Simulation summary

Crystal, Symmetry, Case, Functional, Remark, Result, observed
tetragonal Al5Mo3, "P4/mmm, no. 123", sheared by +1.5% between the [110] and [001] axes, DFT (PBE), -, theoretical band gap 0.00 eV, -
monoclinic Cu2Cs2Cl3Br3, "Cm, no. 8", -0.8% strain applied along the [010] axis, DFT (PBEsol), -, longest distance from Cl to its first shell of neighbours 2.511 Å, -
perovskite SrTaNO2, I4/mcm, +1.5% biaxial strain in the (100) plane, PBE+SOC, -, theoretical smallest direct gap 0.886 eV, unstrained SrTaNO2 (I4/mcm): band gap = 2.1 eV
orthorhombic Ca2Si, "Pnma, no. 62", cell parameters taken from Sr2Si, DFT (PBEsol), -, mean distance to the nearest neighbour 3.133 Å; mean distance from the Ca site to its first shell of neighbours 3.212 Å, -
GaBP2, R3m, -, DFT (PBEsol), -, elastic Debye temperature 606.5 K, -
tetragonal SnCdO2, "P4mm, no. 99", cell parameters taken from MgSnO2, rev-vdW-DF2, doubtful, electron effective mass 0.21 m_e, -
tetragonal Nb2TaK3O9, "P4/mmm, no. 123", sheared by +2.25% between the [001] and [110] axes, DFT (PBEsol), -, energy relative to the unstrained cell 1.924 meV/atom; shear stress 2.170 GPa, -
MnFe2Ni9, P4/mmm, "+2.25% biaxial strain in the (001) plane, other dimensions held", DFT (PBEsol), -, mean distance to the nearest neighbour 2.487 Å; shortest distance from Mn to its first shell of neighbours 2.528 Å; longest distance from Mn to its first shell of neighbours 2.528 Å, -
tetragonal Pt2CoFe, "P4/mmm, no. 123", -, EAM (force field), -, volume 12.8 Å³/atom, -
Sc3InAlN5, R3m, +2.4% biaxial strain in the (0001) plane, DFT-LDA, -, strain normal to the (0001) plane -1.210 %, -
monoclinic GaMnTe2I, "P2/m, no. 10", -, DFT (PBEsol), doubtful: it relaxed to a cell whose proportions differ from the given one's by over 8%, volume 28.9 Å³/atom, -
CdCl2-type NiCl2, R-3m, -2% biaxial strain in the (0001) plane, rev-vdW-DF2, -, volume 18.9 Å³/atom, unstrained NiCl2 (R-3m): volume = 20.31 Å³/atom (diffraction)